Computed values

| compound | symmetry | case | method | remark | result | observed |
|---|---|---|---|---|---|---|
| monoclinic Hg2MnZnS2Se2 | Cm, monoclinic | - | TASK | not the ground state | largest local magnetic moment (spin contribution) 4.542 μ_B | - |
| trigonal TiMo3Si2C6 | P3m1, trigonal | under uniaxial strain of -0.75% in the [0001] direction | r2SCAN meta-GGA | - | electronic DOS in a window of about ±0.4 eV centered on the Fermi energy 0.419 states/eV per atom; strain-induced change in total energy 0.656 meV atom⁻¹; tension-positive uniaxial stress -2.450 GPa | - |
| chalcopyrite ZnGeP2 | - | -1.5% equibiaxial strain in (001) | AM05 | - | volume 19.6 Å3/atom | unstrained ZnGeP2 (I-42d): volume 20.05 Å³/atom (diffraction) |
| skippenite (Bi2Se2Te) | - | +0.75% equibiaxial strain in (0001) | rVV10 | - | computed band gap 0.43 eV | unstrained Bi2Se2Te (alloy, R-3m): band gap 0.25 eV (ARPES at 10-80 K) |
| Cs2NaInBr4 | P2/m | - | r²SCANh | - | computed band gap 3.59 eV | - |
| orthorhombic Al3PAsSb | C2221, orthorhombic | - | DFT (PBEsol) | doubtful | direction-averaged optical dielectric constant 10.27; lattice thermal conductivity at 300 K, averaged over x, y and z 24.77 W/mK; direction-averaged lattice contribution to the thermal conductivity at 300 K with every element isotopically pure 25.07 W/mK; static refractive index n(0) averaged over directions 3.205 | - |
| Mg3CdS4 | P-4m2 | - | PBEsol+SOC | - | frequency of the lowest Γ-point optical mode (negative values denote imaginary frequencies) 59.89 cm⁻¹ | - |
| trigonal ordered Sn0.75Ge0.25S0.5Se1.5 | P3m1, trigonal | under uniaxial strain of -1.2% in the [1-100] direction | r²SCAN+D3(BJ)-ATM | - | volume 24.7 Å3/atom | - |
| monoclinic PbCl4 | C2/c, monoclinic | external pressure of 1.5 GPa | N12 | - | computed band gap 1.55 eV | - |
| Cd4SnTe5 | I4/mmm | - | PET-OMat-S (machine-learned potential) | - | elastic constant C44 16.99 GPa; polycrystalline Poisson's ratio ν (Hill average) 0.298; aggregate compressional wave velocity VP 3.234 km/s; transverse sound velocity vt of the polycrystalline aggregate 1.735 km/s; Debye characteristic temperature from elastic data 186.5 K | - |
| orthorhombic Ti2GaGe3 | Amm2, orthorhombic | +0.8% equibiaxial strain in (001) | HSE06 hybrid DFT | doubtful: the k-mesh, or the interpolation on it, may be too coarse | electronic DOS in a window of about ±0.2 eV centered on the Fermi energy 0.251 states/eV per atom | - |
| cubic HfPdCuIn | F-43m, cubic | +3% equibiaxial strain in (110) | SevenNet-l3i5 (machine-learned potential) | - | volume 17.6 Å3/atom | - |